DFT results

[SCAN] cubic tetraiodosilane (SiI4) in Pa-3: volume = 45.1 Å³ per atom [measured: volume 42.98 Å³/atom (diffraction)]
[HSE06+D3] brannerite-type MgV2O6 in C2/m: volume = 10.9 Å³ per atom [measured: volume 11.28 Å³/atom (diffraction)]
[vdW-DF2] monoclinic ZnB12O14(OH)10 in P2_1/c: volume = 9.4 Å³ per atom [measured: volume 8.94 Å³/atom (296 K, diffraction)]
[HSE06+D3] hexagonal chromium monohydride: volume = 8.3 Å³ per atom
[LAK] tetragonal Fe2Ge3 in P-4c2: volume = 15.1 Å³ per atom
[optB88-vdW] D022 VPt3 in I4/mmm: volume = 15.0 Å³ per atom [measured: volume 14.58 Å³/atom (diffraction)]
[vdW-DF-cx] Na2CdGe2Se6 in Cc: volume = 27.3 Å³ per atom [measured: volume 27.11 Å³/atom (296 K, diffraction)]
[B3LYP] Fe3Si in Fm-3m: volume = 12.5 Å³ per atom [measured: volume 11.34 Å³/atom (diffraction)]
[r2SCAN meta-GGA] alpha-magnesium hydride in P4_2/mnm: volume = 10.1 Å³ per atom [measured: volume 10.27 Å³/atom (diffraction)]
[PET-OMATPES (a learned potential that was trained on r²SCAN), at its own relaxed structure and not DFT's] rocksalt zirconium monocarbide: volume = 13.1 Å³ per atom [measured: volume 12.98 Å³/atom (298 K, diffraction)]
[r²SCANh] tetragonal Nb5Ga3 in I4/mcm: volume = 16.8 Å³ per atom [measured: volume 16.78 Å³/atom (diffraction)]
[r2SCAN meta-GGA] alpha-MnMoO4 in C2/m: volume = 14.2 Å³ per atom [measured: volume 14.23 Å³/atom (diffraction)]
[MS2] tetragonal Ba4Ga4SnSe12 in P-42_1c: volume = 29.4 Å³ per atom [measured: volume 28.69 Å³/atom (153 K, diffraction)]
[BLYP] PbCl2-type barium bromide: volume = 38.6 Å³ per atom [measured: volume 33.90 Å³/atom (diffraction)]
[r²SCAN+rVV10] orthorhombic Ba3ThSe7 in Imm2: volume = 31.5 Å³ per atom
[HSE06+D3] Tl2Cu2SnS4 in Ibam: volume = 21.7 Å³ per atom [measured: volume 22.58 Å³/atom (175 K, diffraction)]
[OFR2] orthorhombic erbium monosilicide (ErSi) in Cmcm: volume = 20.5 Å³ per atom [measured: volume 20.52 Å³/atom (diffraction)]
[revTPSS] hexagonal dinickel phosphide: volume = 10.7 Å³ per atom [measured: volume 11.17 Å³/atom (diffraction)]
[revPBE] cubic potassium tetracyanocadmate (K2Cd(CN)4) in Fd-3m: volume = 27.1 Å³ per atom [measured: volume 24.06 Å³/atom (diffraction)]
[revPBE] orthorhombic lanthanum tritelluride (LaTe3) in Cmcm (remark: it relaxed far from the starting structure): volume = 41.0 Å³ per atom
[B3LYP] beta-caesium sulphate: volume = 21.7 Å³ per atom [measured: volume 20.00 Å³/atom (diffraction)]
[vdW-DF3-opt2] zircon-type scandium orthophosphate: volume = 10.5 Å³ per atom [measured: volume 10.50 Å³/atom (diffraction)]
[optB86b-vdW] alpha-lanthanum(III) sulfide: volume = 24.6 Å³ per atom [measured: volume 25.78 Å³/atom (diffraction)]
[BLYP] Pb2V2O5(SeO3)2 in P-1: volume = 15.9 Å³ per atom [measured: volume 14.04 Å³/atom (293 K, diffraction)]
[revPBE+D3] buetschliite (K2Ca(CO3)2): volume = 14.1 Å³ per atom [measured: volume 13.76 Å³/atom (diffraction)]
[HSE06+D3] Ag3CuS2 in I41/amd: volume = 17.0 Å³ per atom [measured: volume 18.41 Å³/atom (diffraction)]
[LAK] rocksalt manganese monoxide: volume = 11.1 Å³ per atom [measured: volume 10.97 Å³/atom (diffraction)]
[vdW-DF3-opt2] IrSn2 in Fm-3m: volume = 21.8 Å³ per atom [measured: volume 21.22 Å³/atom (diffraction)]
[RPBE] tetragonal TmAu2 in I4/mmm: volume = 21.2 Å³ per atom [measured: volume 19.69 Å³/atom (diffraction)]
[r²SCAN+D4] tetragonal Nd4InSbS9 in P4_32_12: volume = 24.0 Å³ per atom [measured: volume 23.53 Å³/atom (293 K, diffraction)]
[BEEF-vdW] monoclinic CuF2 in P21/c: volume = 12.9 Å³ per atom [measured: volume 11.45 Å³/atom (diffraction)]
[PBE+D3] orthorhombic calcium gallate (CaGa2O4) in Pna2_1: volume = 13.2 Å³ per atom [measured: volume 12.69 Å³/atom (diffraction)]